First-principles data

formula & symmetry & system & observed & method & remark & result \\
\hline
1 ML pseudomorphic Ta/W(110) & - & - & - & r2SCAN+rVV10 & the added element's arrangement is assumed & d-band center position of Ta in the first atomic layer, with EF as zero 1.08 eV \\
bond scission of adsorbed CH3C(C)C(CH3)CHO that gives CH3C(C)C(CH3)CO* and H* on ruthenium (10-15) & - & - & - & r2SCAN+rVV10//rev-vdW-DF2 & the same calculation in rev-vdW-DF2 missed its lab check & Ea from the adsorbed reactant 0.59 eV \\
amorphous InGaZnO4 of low density (5.53 g/cm³) & - & Zn atom (bonded to 4 O; 2.47 Å from the defect) at an O vacancy holding one H (charge -1; as H on metal; the missing O was bonded to 1 Ga and 2 Zn; nearest metals Zn at 1.8 Å, Zn at 2.5 Å, Ga at 2.7 Å, Zn at 3.4 Å and Ga at 3.8 Å) & - & HSE06 on r2SCAN geometries & such values missed their lab check; a learned potential made the glass; metals trap two of the electrons, and in HSE06 such forms are almost never as stable as charge +1 & ⁶⁷Zn quadrupolar coupling constant C_Q -36.9 MHz \\
Si(100)-(2×1) with H-Si-Si-H surface dimers (one H per dimer atom) & - & reaction Ru(dmbd)(CO)3 → Ru(dmbd)(CO)2* + CO (Ru(dmbd)(CO)3 = tricarbonyl(2,3-dimethylbutadiene)ruthenium), surface cell area 1.18 nm² & - & rev-vdW-DF2//r2SCAN+rVV10 & not checked against measurements & ΔE_rxn (separated reactants → adsorbed products) 0.37 eV; E(separated products) − E(separated reactants) 0.54 eV; byproduct desorption energy, E_des 0.17 eV \\
SiH4* → SiH3* + H* on Mo(110) precovered with 3.6 Br/nm² & - & supercell area of 1.12 nm² & - & harmonic transition-state theory on optB88-vdW//rev-vdW-DF2 & the same calculation in rev-vdW-DF2 missed its lab check on clean surfaces' barriers; an adsorbed state may be short-lived & log10 of the reverse rate coefficient in s⁻¹ per surface site at 300 °C, for unit coverages of the reacting species 7.6 \\
polar orthorhombic (Pca21) ZrO2 & - & single-domain (011) epitaxial film at +2% in-plane biaxial strain, 1 ∥ long axis, 3 ∥ polarization defined relative to the fluorite phase & - & DFT (PBEsol) & not checked against measurements & elastic constant C44 79 GPa; elastic constant C55 67 GPa; elastic constant C66 106 GPa \\
amorphous SiO2 with 4.1 OH per nm² & - & reaction [C6H4N3]* + Ru(EtCp)2 → EtCp* + [C6H4N3]Ru(EtCp) (Ru(EtCp)2 = bis(ethylcyclopentadienyl)ruthenium) at a full inhibitor layer of benzotriazole (bound by benzotriazole + OH* → C6H4N3* + H2O; 2.1 per nm²), less one molecule per cell,, 1.45 nm² cell, gas at 10 Pa & - & transition-state theory on HSE06-D3(BJ)//r2SCAN+rVV10 & not checked against measurements; from a constrained structure, not a true saddle; one patch of a glass that a learned potential made; the reference layer relaxed to a lower form; the slab has a lower form; with estimated vibrations & log10 of the rate constant from the adsorbed state in s⁻¹ at 250 °C -12.7 \\
AlN & - & Sr_Al, most stable configuration of each charge state & - & hybrid DFT (HSE06) & not checked against measurements & algebraically smallest eigenvalue of Pij, the elastic dipole tensor, in the -1 charge state with EF at the valence-band edge (positive if the crystal expands) 14.0 eV; middle of the three eigenvalues of the elastic dipole P, charge state q = -1, Fermi level pinned at the VBM, P > 0 for expansion 27.4 eV; P1 in the -1 charge state for EF = Ev (elastic dipole principal values ordered P1 ≥ P2 ≥ P3, positive for dilatation of the crystal) 27.4 eV \\
HCl on the hydroxylated (111) surface of cubic bixbyite In2O3, 3.4 bridging OH nm⁻² & - & undissociated, 0.56 molecules/nm² & - & r2SCAN+rVV10 & at best metastable, as a reacted form is lower in r2SCAN+rVV10 & surface distortion energy 0.01 eV; deformation energy of the adsorbate 0.00 eV; E_int between the deformed adsorbate and surface -0.27 eV; nonlocal correlation contribution to the adsorption energy (dispersion) -0.11 eV; ΔZPE of adsorption 0.04 eV; highest harmonic vibrational frequency of the adsorbate 2908 cm-1 \\
CsCl-type RuSi(110) slab with one I-for-Si substitution 4.2 Å below its Ru/Si-terminated surface & - & - & - & rev-vdW-DF2 & this method missed its lab check on pure metals & incorporation energy of I in place of Si (I supplied by gaseous HI minus ½ H2, displaced atom going to crystalline Si) 4.92 eV \\
perovskite SrTiO3 with 2 substitutional Ga_Ti and 1 V_O in 8 formula units & - & energetically preferred among the configurations studied, mechanically free, space group No. 25 (Pmm2) & - & HSE06 on r2SCAN+rVV10 geometries & not checked against measurements; its symmetry isn't settled & computed band gap 3.34 eV \\
[TeO(C2O4)(OH)3]⁻ in aqueous solution & - & distorted octahedral, singlet, ligand bound by 2 carboxyl O; ligand, in any protonation state: oxalate & - & ωB97M-V/SMD//B3LYP-D4 with no outer waters & - & minimum WBI of the Te–O bonds to the ligand's carboxyl donor atoms 0.39; highest Te–O(carboxyl) Wiberg bond order 0.41; Te–O(oxo) WBI 0.99; smallest Te–O(hydroxide) Wiberg bond index (WBI) 0.60; highest WBI among the Te–OH bonds 0.62 \\
bare m-HfO2(001) surface & - & ordered monolayer of the thiol C6H6S (R-SH → RS* + H*, R = phenyl, H* on a surface anion), molecular coverage 2.53 nm⁻², 2 per periodic cell & - & rev-vdW-DF2 & this kind of calculation missed its lab check; includes a rearrangement of the surface & monolayer height, measured from the uncoated surface's highest atom to the molecules' highest atom with H omitted 4.1 Å \\
ZnO & - & diffusion of zinc-site titanium via zinc vacancies, path: the lowest for long-range travel within one plane, charge 0 & - & hybrid DFT (HSE06) & a rival form or path lies close; not checked against measurements & minimum eigenvalue of ΔPij = Pij(saddle) − ⟨Pij(ground state)⟩, averaged over orientations, P being the elastic dipole tensor (positive for expansion) -14.1 eV; intermediate principal value of the saddle-point elastic dipole tensor relative to the orientation-averaged ground state (positive = expansive) -4.3 eV; highest principal value of the activation elastic dipole tensor (saddle point minus orientation-averaged ground state, positive for expansion) -3.0 eV \\
gaseous ZrCl4(py) & - & name: tetrachloro(pyridine)zirconium & - & ωB97M-V//ωB97X-D3(BJ) & - & energy change of the cation on relaxation from the neutral geometry -0.92 eV; negative-ion energy change on relaxing from the neutral's geometry -0.39 eV \\
transition state 3 of the Si(OH)F2-OSiH3 + NH2O⁻ reaction in water (Si–O scission pathway, cluster model of SiO2) & - & 3 further explicit waters, etchant at 1 mol/L, associative path; at this point: Si-O breaks & - & B3LYP-D4/C-PCM & - & interatomic distance r(Si-O) for the bond to the departing group 2.770 Å; magnitude of the imaginary wavenumber 73 cm-1 \\
Si(OH)2F–OSi(OH)3 + H2O (aqueous Si–O cleavage assisted by H2SO4, SiO2 cluster model) & - & 3 additional explicit water molecules, 1 M preassociated etchant, associative pathway & - & ωB97M-V/SMD//B3LYP-D4 & this method missed its lab check & relative free energy ΔG of the adduct INT3 at 25 °C with the separated reactants as reference 54.6 kJ/mol; free energy of the Si–O bond-breaking transition state TS4 relative to the isolated reactants at 25 °C 56.6 kJ/mol; Gibbs energy ΔG of the post-reactive complex relative to the reactants at infinite separation (25 °C) 31.5 kJ/mol \\
initially bare Cu(110), then modified (added Cl: 1.4 per nm²) & - & recoil ejection of Cl from the surface, kick along the outward normal to the Cl atom, which has 2 Cl-Cu bonds to the surface and is outermost, 0.72 nm² cell at 0 K, one trajectory after a recoil of 4.014 eV & - & r2SCAN molecular dynamics & the fragment may still share charge with the slab where its flight was stopped & normal kinetic energy of the Cl atom at 13.04 fs 3.22 eV; normal kinetic energy of the Cl atom at 24.44 fs 2.37 eV; normal kinetic energy of the Cl atom at 40.91 fs 1.53 eV; normal kinetic energy of the Cl atom at 57.68 fs 1.07 eV; normal kinetic energy of the Cl atom at 81.7 fs 0.78 eV \\
gaseous Fe(O2CH)⁻ & - & quintet, anion of: (formato)iron & - & ωB97X-D3(BJ) & - & centre-to-ligand Fe–O distance 2.360 Å; O–Fe–O angle 56 degrees \\
the reaction SiCl4* → SiCl3* + Cl* on Si-terminated Mo5Si3(110) & - & - & - & rev-vdW-DF2 & not checked against measurements & ΔE_rxn (species adsorbed separately) -1.62 eV \\
non-crystalline Si4O5N2 & - & reaction Si-N + H2O → Si-OH + H-N of one molecule with one Si-N bond, at one 1.84 Å bond picked for a low transition state and for a low product, with the attacked Si bonded to 3 O and 1 N, and the leaving N to 3 Si at angles of 110° and 142° to the bond & - & rev-vdW-DF2 on r2SCAN+rVV10 geometries & the same calculation in r2SCAN+rVV10 missed its lab check on reaction energies; a learned potential made the glass & ΔrE relative to the infinitely separated molecule and glass, negative if exoergic -2.07 eV \\
amorphous In-Ga oxide (In:Ga = 1:1) & - & O atom (bonded to 1 In and 2 Ga; 2.62 Å from the defect) at an O vacancy (charge 0; the missing O was bonded to 3 Ga; nearest metals Ga at 1.5 Å, Ga at 1.7 Å, Ga at 2.5 Å, In at 3.0 Å and Ga at 3.3 Å) & - & HSE06 on r2SCAN geometries & such values missed their lab check; a learned potential made the glass & ¹⁷O quadrupolar coupling constant C_Q 4.68 MHz \\
ruthenium interstitial in amorphous SiBCN with 8% hydrogen & - & mean over the most stable site of each cell & - & DD-PBE0 on r2SCAN geometries & not checked against measurements; the glass is a bond-switching model; the guest binds to a flaw of the glass in some cells; charge or spin leaves the guest in some cells; this method may prefer other sites; inside a band & charge-state transition level (+3/+4) referenced to the VBM -0.24 eV \\
Pca2₁ ZrO2 with 6.25% Ge on the cation sites & - & ε_biax = +2%, (001) film, one Zr30Ge2O64 SQS, monodomain, axes: 1 long, 3 along P (P = 0 in fluorite) & - & DFT (PBEsol) & not checked against measurements & d33,f (clamped film, out-of-plane) -7.00 pm/V \\
amorphous InGaZnO_x (In/Ga/Zn molar ratio 2/2/1) & - & O atom (neighbours Ga at 1.84 Å (which has 4 O), In at 2.11 Å (5 O), In at 2.22 Å (5 O)), pristine, quenched model 6 & - & r2SCAN ΔSCF & not checked against measurements; a learned potential made the glass & oxygen 1s core-level binding energy minus its mean value in the film without defects -0.07 eV \\
wet-etch step in which HCl in water breaks the Si-O bond of the SiO2 cluster model Si(OSiH3)3-OH & - & with 3 extra waters treated explicitly, 1 mol L⁻¹ preassembled etchant, direct pathway involving no adduct & - & LC-ωPBE-D3(BJ)/SMD//B3LYP-D4 & this method missed its lab check & G(reactant complex) − G(separated reactants) at 25 °C 22.1 kJ/mol; G_rel of the TS (Si–Cl formation + Si–O scission + 2 H transfers, 25 °C, zero at isolated reactants) 79.4 kJ/mol; Gibbs energy ΔG of the post-reactive complex relative to the reactants at infinite separation (25 °C) 54.2 kJ/mol \\
YGa6 & #125 & r2SCAN lattice parameters and atomic positions & - & hybrid DFT (HSE06) & - & ρ₀λ product along a (constant mean free path approximation) 20.7 ×10⁻¹⁶ Ω m²; ρλ along the c axis at constant λ 55.4 ×10⁻¹⁶ Ω m²; ρ·λ (constant-MFP model, with ρ taken as 3/Tr σ) 26.1 ×10⁻¹⁶ Ω m² \\
Ti(N(CH3)2)4 on Al-terminated Al3Ti(110) & - & - & - & r2SCAN+rVV10//rev-vdW-DF2 & the same calculation in rev-vdW-DF2 missed its lab check & E_ads (negative if bound) -1.70 eV; formation energy relative to Ti(s), CH4(g), NH3(g) and H2(g) 4.98 eV \\
loss of one H atom from adsorbed SiHCl2 to the Co/Si-terminated CoSi2(110) surface, leaving SiCl2* and H* & - & - & - & harmonic transition-state theory on RPBE//rev-vdW-DF2 & - & log10 of the forward rate constant in s⁻¹ at 200 °C 12.6; log10 of the forward rate constant in s⁻¹ at 300 °C 12.8; log10 of the forward rate constant in s⁻¹ at 400 °C 12.9; log10 of the reverse rate coefficient in s⁻¹ per surface site at 300 °C, for unit coverages of the reacting species 12.9 \\
Y4Rh9Si5 & #166 & r2SCAN lattice parameters and atomic positions & - & r2SCAN + Boltzmann transport with a constant mean free path & this method missed its lab check; so anisotropic that a polycrystal's value can lie far from the mean & apparent carrier density 1/(e·abs(⟨RH⟩)) at 295 K 1.28 ×10²² cm⁻³; μH(295 K) per nm of mean free path 2.45 cm2/V·s \\
the aqueous oxidation of the Si-H bond of Si(SiH3)(SnH3)(OH)-H (a cluster model of SiGeSn) by HO2⁻ & - & 3 further explicit waters, etchant at 1 mol/L, multistep oxidation & - & r2SCAN-D4/SMD//B3LYP-D4 & this method missed its lab check & G(reactant complex) − G(separated reactants) at 25 °C -15.6 kJ/mol; G_rel of the 1st TS (forming Si–O bond, 25 °C, zero at separated reactants) 20.3 kJ/mol; ΔG(separated reactants → intermediate adduct) at 25 °C -6.2 kJ/mol; Gibbs energy of the second transition state relative to the separated reactants (H-O forms, Si-H breaks, O-O breaks and 2 H transfers, 25 °C) 10.6 kJ/mol; Gibbs energy ΔG of the post-reactive complex relative to the reactants at infinite separation (25 °C) -448.7 kJ/mol \\
YCuAl & #189 & - & a = 7.046, c = 4.038 Å (hexagonal ZrNiAl type, 300 K, powder XRD) & DFT (r2SCAN) & - & lattice parameter along the a axis 7.027 Å; c-axis length 4.003 Å \\